Simulation summary

| formula | symmetry | system | functional | remark | result | experiment |
|---|---|---|---|---|---|---|
| CuPt-ordered Ga2PAs | R3m | Sb substituting for As, 1 in 7 | HSE06@PBE | - | calculated maximum gap around the Fermi energy 1.515 eV; calculated HOMO-LUMO gap 1.515 eV | undoped Ga2PAs (alloy, F-43m): band gap = 2.0 eV (300 K) |
| ordered Ba0.75Sr0.25Si2 | R32 | germanium-on-silicon substitution (site 2 of 2), 1-in-16 replacement | MS2 | doubtful: it includes the strain energy of another functional's geometry | substitution energy E_sub -0.2 eV | - |
| Ni3Fe | - | (111) film, about 8 Å thick | AM05 | - | net magnetization 1.2 Bohr magnetons per atom | - |
| SnSiO4 | P-421m | neutral Si vacancy, 24-atom cell | DFT-PBE | - | total spin magnetic moment of the cell 4 μ_B; largest single-site spin moment (m_max) 0.586 μ_B | - |
| MgTaN2 | P4/mmm | (1 1 0) surface, 8.7 Å thick film | DFT-PBEsol | doubtful | work function φ 2.8 eV | - |
| NaInSe2 | R-3m | (11-20) surface, 7.9 Å thick film | DFT (LDA) | - | EA 3.9 eV | - |
| ordered Mg0.2Zn0.8O | C2/m | (1 0 0) surface, 13.0 Å thick film | HSEsol | - | EA 4.5 eV | Mg0.2Zn0.8O (P63mc): electron affinity = 3.7 eV (film, UPS and UV-vis Tauc gap) |
| Mg2GeSiN4 | P21 | - | DFT (LDA) | - | a 5.355 Å; b 5.037 Å; c-axis length 6.498 Å | - |
| GaN | - | - | RPBE | doubtful: it includes the strain energy of another functional's geometry | ΔH_f -0.2 eV atom⁻¹ | formation enthalpy = -100 kJ/mol |
| NbSe2 | - | arsenic-on-selenium substitution in a sheet, x_As = 12.5% | optB88-vdW | - | density of states within about 0.4 eV of the Fermi energy 0.755 states/eV per atom | - |
| Zn2SO | Cm | (0 1 0) surface, 5.2 Å thick film | PET-OMat-S+D3(BJ) (machine-learned potential) | - | E_surf 0.8 J m-2 | - |
| In2GaSb3 | Cm | germanium-on-gallium substitution, 1-in-5 replacement | DFT (r2SCAN) | - | calculated HOMO-LUMO gap 0.000 eV | - |